{"compound": "MnIr2Al4", "space_group": "R-3m", "system": "(0001) surface, 13.4 Å film", "method": "DFT (r2SCAN)", "average nearest-neighbor distance [angstrom]": 2.507, "film thickness t from the outermost nuclear positions [angstrom]": 11.76, "shortest interatomic contact [angstrom]": 2.470}
{"compound": "ZrPdSb", "space_group": "Pnma", "method": "DFT (r2SCAN)", "a-axis length [angstrom]": 6.844, "unit-cell parameter b [angstrom]": 4.333, "lattice parameter c [angstrom]": 7.977, "crystallographic density Dx [g cm⁻³]": 8.968, "average nearest-neighbor distance [angstrom]": 2.744, "shortest interatomic contact [angstrom]": 2.640, "measured": "a = 6.814, b = 4.289, c = 7.87 Å (diffraction, on the paper's own axes)"}